[MS2] Janus SSeSn, +1.5% biaxial strain parallel to (0001), zero out-of-plane strain: me* = 0.36 m₀
[PBEsol] NiAs-type PtSn (space group P63/mmc, No. 194): electronic density of states near the Fermi level (within about 0.2 eV) = 0.367 states/eV per atom, average vF = 9.877 10⁵ m/s
[LDA] trigonal ClNZn2 (space group P3m1, No. 156) (remark: doubtful: it includes the strain energy of another functional's geometry): E_form = -0.5 eV per atom
[PBE] tetragonal NbO6RuSr2 (space group P4/mcc, No. 124) (remark: doubtful: it includes the strain energy of another functional's geometry): E_form = -2.5 eV per atom
[r²SCAN] MgCoGeO4 (space group Imma): magnetic moment per atom = 0.0 μB/atom
[LDA] trigonal Al2B3GaSb6 (space group P3m1, No. 156): volume = 23 Å³ per atom
[PBEsol] rhombohedral Pb3SnTe4 (space group R3m, No. 160): lowest zone-center optical phonon frequency (negative if imaginary) = 13.69 cm⁻¹
[PET-MAD-S 1.6 (machine-learned potential)] triclinic AuGe7PtSn (space group P1, No. 1): volume = 19 Å³ per atom
[HSE06] trigonal ordered Cd0.5Hg0.5Te (space group P3m1, No. 156): calculated minimum vertical band gap = 0.376 eV
[r²SCAN+D4] tetragonal NaSe2Tl (space group I-4m2, No. 119): volume = 26 Å³ per atom
[LDA] MgZnO2 (space group P3m1): calculated minimum vertical band gap = 1.656 eV; vs experimental value: MgZnO2 (alloy, P63mc): band gap = 4.5 eV (film)
[r²SCAN+rVV10] In2Al4N3Sb3 (space group P3m1), at 2 GPa: electronic density of states near the Fermi level (within about 0.4 eV) = 0.251 states/eV per atom